{"compound": "cubic copper (Cu)", "space_group": "Fm-3m", "system": "(210) slab, unreconstructed, vicinal to (110)", "expt.": "work function = 4.37 eV ((210) face)", "method": "RPBE on rescaled PBEsol geometries", "remark": "not checked against measurements", "electron work function [eV]": 4.1}